formula  symmetry  case  functional  remark  result  observed
ReAg₈  No. 139  lattice fixed to that of RePt₈  vdW-DF2  -  density of states N(E) averaged over approximately EF ± 0.2 eV 0.644 states/eV per atom; near-EF spin polarization -15.99 %; largest local magnetic moment (spin contribution) 1.475 μB  -
rhombohedral perovskite LaAlO₃  -  (0001) biaxial strain, ε = -4.5%  r2SCAN+D3(BJ)-ATM  -  strain energy 71.19 meV atom⁻¹; direction-averaged in-plane stress σip (positive for tension) -25.78 GPa  -
Pt₆Ag₂B  No. 225  -  SCAN  doubtful  density of states N(E) averaged over approximately EF ± 0.2 eV 0.824 states/eV per atom  -
chalcopyrite AgInTe₂  -  -  DFT-PBEsol  -  polycrystalline shear modulus in the Voigt-Reuss-Hill approximation 14.48 GPa; VRH-averaged elastic modulus E 39.19 GPa; C11 56.16 GPa; C12 38.62 GPa; C13 38.62 GPa; C33 56.03 GPa  -
Ba₂IrCu  No. 160  -  SevenNet-0 (machine-learned potential)  -  C11 50.25 GPa; C12 28.93 GPa; C13 -0.05 GPa; C33 -0.06 GPa; C44 -0.04 GPa  -
ScTiMn₄  No. 216  (111) biaxial strain, ε = -1%  DFT-PBEsol  -  density of states N(E) averaged over approximately EF ± 0.2 eV 1.237 states/eV per atom; near-EF spin polarization 30.82 %; largest local magnetic moment (spin contribution) 0.697 μB; strain energy 1.724 meV atom⁻¹; direction-averaged in-plane stress σip (positive for tension) -2.419 GPa  -
ordered BaAl₀.₅In₁.₅Se₂Te₂  No. 6  -  DFT-r2SCAN  -  formation energy -1.14 eV atom⁻¹  -
ordered In₀.₂Al₀.₈N  No. 166  -  PET-OMat-S+D3(BJ) (machine-learned potential)  -  C44 155.2 GPa; Poisson's ratio (Hill) 0.235; longitudinal sound velocity vl (polycrystalline) 9.520 km/s; shear sound speed (polycrystalline) 5.606 km/s; Debye temperature from elastic wave velocities 887.1 K  -
KRbMg3GeP4  P2  +1.2% uniaxial strain along [001]  optB88-vdW  -  calculated min. direct gap 1.211 eV  -
ordered TiP₀.₂₅Sb₀.₇₅  No. 65  -  DFT-PBEsol  -  crystallographic density Dx 6.275 g/cm³; avg. NN distance rNN 2.543 Å; a 7.738 Å; lattice constant b 10.84 Å; c lattice constant 3.708 Å; Ti-site bond length averaged over the 6 nearest neighbours 2.704 Å  -
MgZn₂In₂Se₆  No. 1  (100) biaxial strain, ε = -2%  DFT-HSE06  without LO-TO splitting  highest Γ-point phonon frequency 318 cm⁻¹  -
YCrF₆  No. 148  -  DFT-PBEsol  doubtful  electron band mass 1.39 m_e  -
ordered Ca₂LaAl₀.₅In₀.₅O  No. 139  -  DFT-PBEsol  -  density of states N(E) averaged over approximately EF ± 0.4 eV 0.368 states/eV per atom; polycrystalline shear modulus in the Voigt-Reuss-Hill approximation 42.68 GPa; VRH-averaged elastic modulus E 103.8 GPa; ω_max(Γ) of the simulation cell 315.9 cm⁻¹; Poisson's ratio (Hill) 0.216; longitudinal sound velocity vl (polycrystalline) 5.187 km/s  -
SrGaAlS₄  No. 125  -  PET-MAD-S 1.6 (machine-learned potential)  -  polycrystalline shear modulus in the Voigt-Reuss-Hill approximation 23.06 GPa; VRH-averaged elastic modulus E 57.67 GPa; C11 61.71 GPa; C12 22.50 GPa; C13 18.62 GPa; C33 113.5 GPa  -
Ga₂SSe₂  No. 109  -  r2SCAN+rVV10  -  hole conductivity effective mass (directional harmonic mean) 0.426 m_e  -
CsNa₄CuO₂Se  No. 123  -  MACE-MPA-0 (machine-learned potential)  -  polycrystalline shear modulus in the Voigt-Reuss-Hill approximation 15.93 GPa; VRH-averaged elastic modulus E 41.40 GPa; C11 52.69 GPa; C12 30.63 GPa; C13 14.33 GPa; C33 87.75 GPa  -
L10 TiAl  -  uniaxial strain ε = -3% along [001]  DFT-HSE06  without LO-TO splitting  highest Γ-point phonon frequency 317 cm⁻¹  -
ZnGeO₃  No. 38  uniaxial strain ε = +2.4% along [010]  DFT-r2SCAN  -  strain energy 5.278 meV atom⁻¹; σ_uniaxial (tensile > 0) 5.020 GPa  -
ordered SrLaAgSe₁.₅S₁.₅  No. 8  -  PET-OMAD-S (machine-learned potential)  -  cell volume per atom 25.7 Å^3/atom  -
Pb₂ZnSe₃  No. 9  -  DFT-PBEsol  -  formation energy -0.43 eV atom⁻¹  -
MgAg₂SnS₄  No. 111  (001) biaxial strain, ε = -3%  r2SCAN+D3(BJ)-ATM  -  cell volume per atom 23.1 Å^3/atom  -
MgPb2Sn2Se5  Imm2  -  DFT-r2SCAN  -  cell volume per atom 27.0 Å^3/atom  -
xenotime YPO₄  No. 141  -  PET-OMAD-S (machine-learned potential)  -  cell volume per atom 11.9 Å^3/atom  volume = 11.87 Å³/atom (diffraction)
γ-CsPbI₃  -  (001) biaxial strain, ε = +0.5%  DFT-r2SCAN  -  cell volume per atom 46.9 Å^3/atom  unstrained CsPbI3 (Pnma): volume = 44.39 Å³/atom (293 K, diffraction)
ordered ZrPtGe₀.₅Si₀.₅  No. 160  -  PET-OMat-S (machine-learned potential)  -  polycrystalline shear modulus in the Voigt-Reuss-Hill approximation 61.59 GPa; VRH-averaged elastic modulus E 162.7 GPa; C11 239.8 GPa; C12 111.9 GPa; C13 103.2 GPa; C33 245.0 GPa  -
Cu₂NiSiO₄  No. 10  -  DFT-r2SCAN  -  crystallographic density Dx 5.778 g/cm³; avg. NN distance rNN 1.830 Å; a 5.088 Å; lattice constant b 2.800 Å; c lattice constant 5.907 Å; conventional unit cell angle β 108.4 °  -
ordered In₀.₇₅Al₀.₂₅As₀.₅Sb₀.₅  No. 25  -  DFT-r2SCAN  -  a 4.395 Å; lattice constant b 4.418 Å; c lattice constant 12.44 Å; crystallographic density Dx 5.258 g/cm³; avg. NN distance rNN 2.665 Å  -
Cd3Zn2Se2Te3  R3m  -  MACE-MPA-0+D3(BJ) (machine-learned potential)  -  cell volume per atom 29.9 Å^3/atom  -
Ca₂PtO₄  No. 65  -  MACE-MPA-0 (machine-learned potential)  -  cell volume per atom 14.6 Å^3/atom  -
V₂CGe  No. 160  -  DFT-PBEsol  -  cell volume per atom 11.5 Å^3/atom  -
InSb2  P-3m1  -  PET-MAD-S 1.6 (machine-learned potential)  -  cell volume per atom 28.8 Å^3/atom  -
In₂AlBAs₄  No. 38  (001) in-plane biaxial strain of +2.25%, no out-of-plane cell relaxation  DFT-PBEsol  -  lowest ω_opt(Γ) (< 0 if imaginary) 45.92 cm⁻¹  -